Crystal, Space group, measured, Functional, Computed band gap [eV]
HgSi2O5, Pbcn, -, r2SCAN0, 6.32
Hg2Nb2O7, Fd-3m, band gap 1.8 eV (n-type electrode), r2SCAN, 1.04
scheelite HfGeO₄, -, -, HSE06, 6.24
KSrPb₂Hf₂TiTaS₁₂, Pm, -, HSE06, 1.18
Be2AlF7, P312, -, DD-RSH-CAM, 15.87
PtSbP, P213, -, r2SCANh, 0.87
2H epsilon-GaSe, -, band gap 2.0 eV (300 K), HSE06, 1.75
Li₂BeGeS₄, I4̄, -, HSE06, 3.89